When a (0001) slab of CoGe in P-62m, no. 189 (NSP calculation) is calculated with r2SCAN meta-GGA, the surface energy is 1.65 J/m².
We ran r2SCAN meta-GGA on FeRbO3 in Pnma, no. 62 and found that its density is 3.67 g/cm³, its energy above competing phases is 118 meV/atom and its cohesive energy is 4.19 eV/atom.
When CaFe4As2O24S4 in P1, no. 1 is calculated with r2SCAN+rVV10, the volume is 12.8 Å³ per atom.
We ran r2SCAN meta-GGA on Pt2Fe4Na in P4_2/mnm, no. 136 (elements: metals) and found that its energy of the cheapest swap of two unlike atoms is 1.01 eV.
When Y2O3 in Pn-3m, no. 224 is calculated with r2SCAN meta-GGA, the bulk modulus is 144 GPa. When Y2O3 (Ia-3) is measured, the bulk modulus is 149.5 GPa (single crystal, Brillouin scattering).
When Ce(CO3)(OH)2 in P21 is calculated with r2SCAN+rVV10, the density is 4.61 g/cm³, the energy above competing phases is 42 meV/atom and the cohesive energy is 5.48 eV/atom.
When BaSrCuSF3 in P4/nmm is calculated with the study of doping limits (r2SCAN, against HSE06's band edges), the n-type doping limit below the conduction-band bottom is 2.08 eV.
When Al3CuTeS4 in C2, no. 5 is calculated with r2SCAN meta-GGA, the net moment is 0.00 μB per atom.
When Cu2AgAsS4 in Pmn2_1, no. 31 is calculated with HSE06+D3, the computed least direct gap is 1.67 eV, the computed band gap with spin-orbit coupling is 1.66 eV, the density is 4.82 g/cm³ and the energy above competing phases is -2 meV/atom.
When Ir15Pd2Ag15S32 in R-3m, no. 166 is calculated with r2SCANh, the volume is 19.5 Å³ per atom.
When NaY2Rh2O7 in Cmc21 is calculated with r2SCAN+rVV10, the energy of formation is -2.27 eV per atom.
We ran r2SCAN meta-GGA on hexagonal HfB2 and found that its energy of formation is -1.07 eV per atom. As measured, HfB2 (P6/mmm) has a formation enthalpy of -335.98 kJ/mol, or -1.1607 eV/atom (AlB2 type, 298 K).
We ran HSE06+D3 on RaBa3(PF6)8 in Amm2 and found that its net moment is 0.00 μB per atom.
When TaCu2AgTe2S2 in P2, no. 3 is calculated with r2SCAN meta-GGA, the density is 5.97 g/cm³, the energy above competing phases is 23 meV/atom and the cohesive energy is 4.14 eV/atom.
When Ga15ScO24 in R3, no. 146 is calculated with HSE06 hybrid DFT, the energy of formation is -2.03 eV per atom.
We ran r2SCAN+U on Al3FeBe2O8 in P2_1/m, no. 11 and found that its largest atomic moment is 4.00 μB, its magnetisation is 0.00 T and its lead of parallel spins over the best other order is -10 meV per magnetic atom.
We ran r2SCAN meta-GGA on β-GaS in P6_3/mmc, no. 194 and found that its density is 3.73 g/cm³, its energy above competing phases is -95 meV/atom and its cohesive energy is 3.66 eV/atom. Measurements on it find a density of 3.86 g/cm³ (298 K).
When B3AsP2 in Imm2 is calculated with HSE06+D3, the net moment is 0.00 μB per atom.
When ordered Ba0.5Sr0.5SiN2 in Pbcm, no. 57 is calculated with r2SCAN+rVV10, the computed band gap is 3.23 eV.
When Chevrel-phase Mo3MgSe4 in P-1, no. 2 is calculated with r2SCANh, the volume is 20.8 Å³ per atom.
We ran r2SCAN meta-GGA on a (111) slab of BeFe4WTiSi in I4_1md, no. 109 (NSP calculation) (remark: may be polar) and found that its surface energy is 3.63 J/m².
We ran r2SCAN meta-GGA on Cd4V3C2 in R-3m, no. 166 and found that its volume is 14.6 Å³ per atom.
When Ir2SnSb in Pmmn is calculated with r2SCAN meta-GGA, the energy above competing phases is 24 meV/atom and the states at Fermi level is 0.40 per eV per atom.
When PbPtNd in P-62m, no. 189 is calculated with r2SCAN meta-GGA (remark: 4f moments left out), the net moment is 0.00 μB per atom.
When La3AsN in Cmcm is calculated with r2SCAN meta-GGA, the bulk modulus is 71 GPa.
We ran r2SCAN meta-GGA on Nb3Ge2 in P4/mbm, no. 127 and found that its shear modulus is 96 GPa and its Young's modulus is 245 GPa.
We ran r2SCAN+rVV10 on a (10-14) slab of SrTiB2O6 in R-3, no. 148 and found that its surface energy is 0.87 J/m².
We ran r2SCAN+rVV10 on the (10-14) surface of Th2GeC in R-3m and found that its work function is 3.66 eV.
We ran r2SCAN+D4 on ScCl2 in P6_3/mmc, no. 194 and found that its bulk modulus is 28 GPa.
When Rb2P3 in Fmmm, no. 69 is calculated with r2SCAN+rVV10, the energy of formation is -0.56 eV per atom.
We ran r2SCAN meta-GGA on CsRbMn2Zn2As4 in C222 and found that its density is 4.94 g/cm³, its cohesive energy is 2.78 eV/atom and its states at Fermi level is 0.309 per eV per atom.
We ran r2SCAN meta-GGA on β-Ni2ThP2 and found that its density is 9.04 g/cm³, its energy above competing phases is 44 meV/atom, its cohesive energy is 5.48 eV/atom and its states at Fermi level is 0.43 per eV per atom.